At the DFT (PBE) level, UAsS in No. 129 shows a net spin moment of 0.79 μ_B/atom. When it is measured, the saturation moment per atom is 0.39 μB (4.2 K, spontaneous moment from easy-axis magnetisation).

According to r2SCAN meta-GGA, Li₂RaSnS₄ in No. 121 has a net spin moment of 0.00 μ_B/atom.

According to r2SCAN meta-GGA, Na₆O(SeO₄)₂ in No. 225 has a net spin moment of 0.00 μ_B/atom.

At the r2SCAN+rVV10 level, AlSeCl₇ in No. 143 shows a net spin moment of 0.00 μ_B/atom.

According to r2SCAN meta-GGA, Zr₃O₄S₂ in No. 139 has a net spin moment of 0.00 μ_B/atom.

At the r2SCAN+U level, BaNiF4 in Cmc21 shows a net spin moment of 0.00 μ_B/atom.

At the HSE06 hybrid DFT level, BaCaPb in Pnma shows a net spin moment of 0.00 μ_B/atom.

According to r2SCAN meta-GGA, VCoAs2 in P-3m1 has a net spin moment of 0.00 μ_B/atom.

At the DFT (PBE) level, Fe₇Al in No. 229 shows a net spin moment of 2.00 μ_B/atom.

At the r2SCAN+U level, Bi₂NiCoO₆ in No. 107 shows a net spin moment of 0.00 μ_B/atom.

According to r2SCAN meta-GGA, K2CrCl4 in Cmce has a net spin moment of 0.57 μ_B/atom.

According to r2SCAN+rVV10, Cu₂PtTe₂I₂ in No. 164 has a net spin moment of 0.00 μ_B/atom.

According to optB86b-vdW, Li2SmErTe4 in R-3m (remark: 4f moments left out) has a net spin moment of 0.00 μ_B/atom.

At the r2SCAN meta-GGA level, LaHgGa in No. 186 shows a net spin moment of 0.00 μ_B/atom.

At the r2SCAN meta-GGA level, Cs₂AuClF₈ in No. 71 shows a net spin moment of 0.00 μ_B/atom.

According to r2SCAN+rVV10, La2Bi4Te7F4 in R-3m has a net spin moment of 0.00 μ_B/atom.

At the r2SCAN meta-GGA level, KAg₃O₂ in No. 72 shows a net spin moment of 0.00 μ_B/atom.

According to r2SCAN+U+rVV10, Cs₂RbMn₂F₉ in No. 5 (remark: the magnetic order is undecided) has a net spin moment of 0.57 μ_B/atom.

At the r2SCAN+D4 level, IrTeCl in No. 11 shows a net spin moment of 0.00 μ_B/atom.

At the r2SCAN+rVV10 level, Ag2SbAsS4 in P1 shows a net spin moment of 0.00 μ_B/atom.

According to r2SCAN+rVV10, HgIn₂SiTe₄ in No. 121 has a net spin moment of 0.00 μ_B/atom.

According to r2SCAN meta-GGA, K₂WTcO₆ in No. 225 has a net spin moment of 0.00 μ_B/atom.

At the r2SCAN meta-GGA level, Lu2TcO5 in C2/m shows a net spin moment of 0.00 μ_B/atom.

At the r2SCAN meta-GGA level, MgTiSn in No. 129 shows a net spin moment of 0.00 μ_B/atom.